First-principles data

formula	space group	case	experiment	functional	remark	result
(110)-oriented CaGa2C2 surface	P2/m	10.2-Å-thick slab	-	DFT (PBE)	-	work function 3.34 eV
(100)-oriented WTiO4 surface	Pmma	5.9-Å-thick slab	-	DFT (PBEsol)	-	surface energy 1.07 J/m²
BaPbSSe	R3m	-	-	rSCAN	-	mean electron effective mass 0.27 electron masses
(110)-oriented C11b Cr2Al surface	I4/mmm	8.4-Å-thick slab	-	DFT-LDA	doubtful	density of states within about 0.2 eV of the Fermi level 0.793 states/eV per atom
(110)-oriented Ga2PAs surface	C2/m	7.6-Å-thick slab	-	DFT (PBE)	-	mean distance to the nearest neighbour 2.379 Å; distance between the film's outermost nuclei 7.153 Å; shortest distance between two atoms 2.133 Å
(100)-oriented HfO2 surface	P4_2/nmc	7.1-Å-thick slab	-	revPBE	doubtful: it includes the strain energy of another functional's geometry	surface energy 0.76 J/m²
(100)-oriented Ru5Rh2 surface	C2/m	8.8-Å-thick slab	-	r2SCAN meta-GGA	-	density of states within about 0.2 eV of the Fermi level 1.213 states/eV per atom
ScAlN2	Pmn21	-	-	GW (G0W0 from PBE)	-	calculated band gap 3.71 eV
MgZnSSe	P3m1	-	-	SevenNet-l3i5+D3(BJ) (machine-learned potential)	-	volume 22.6 Å³ per atom
HfTiN2	P4/mmm	neutral vacant Ti site (Vac_{Ti}), supercell of 32 atoms	-	DFT (PBE)	-	density of states within about 0.4 eV of the Fermi level 0.405 states/eV per atom
pyrite-type PdS2	Pa-3	-	PdS2 (Pbca): band gap = 0.7 eV	PW91	-	calculated band gap 0.00 eV
(111)-oriented K surface	Im-3m	21.4-Å-thick slab	-	DFT (PBE)	-	density of states within about 0.2 eV of the Fermi level 0.872 states/eV per atom
SrMg2FeH8	P-3m1	neutral Li in an interstitial position (Li_{i}), vs. pure elements, 36 atoms/cell	-	DFT (PBE)	-	formation energy 0.74 eV
AlSn15Te16	Im-3m	-	-	DFT (PBEsol)	-	lattice constant a 12.52 Å
ZrW2TiC4	C2/m	-	-	PET-OMAD-S (machine-learned potential)	without LO-TO splitting	highest zone-center phonon frequency 741 cm⁻¹
(100)-oriented CoFe surface	Cmmm	6.9-Å-thick slab	-	WC	-	net magnetic moment 2.25 μB per atom